Simulation summary

Compound; Space group; Theory; Calculated band gap [eV]; observed
AuFe2Br8; C2/m; hybrid DFT (HSE06); 1.1; -
Nb2Mn2O7; C2/m; hybrid DFT (HSE06); 3.6; -
magnesium gallium selenide (MgGa2Se4); I-42m; hybrid DFT (HSE06); 2.2; MgGa2Se4 (defect chalcopyrite-like, tetragonal, I-4): band gap = 2.96 eV (powder, 300 K, UV-Vis-NIR diffuse reflectance)
ZnKRb2Br5; I4/mcm; r2SCAN+rVV10; 4.2; -
RhPd3Na3O8; C2/m; hybrid DFT (HSE06); 0.9; -
Pb2HgO2I2; C2/m; hybrid DFT (HSE06); 2.6; -
Cs2FeSe2; Ibam; hybrid DFT (HSE06); 2.6; -
C10H12MoO2S4; P-1; hybrid DFT (HSE06); 1.7; -
Nb2CoCaN4; Cmcm; hybrid DFT (HSE06); 0.0; -
PtAsTe4; C2/m; r2SCAN+rVV10; 0.0; -
NaMoO6P; P2_1/c; hybrid DFT (HSE06); 4.2; -
SnP2O3Cl8; P-1; hybrid DFT (HSE06); 4.8; -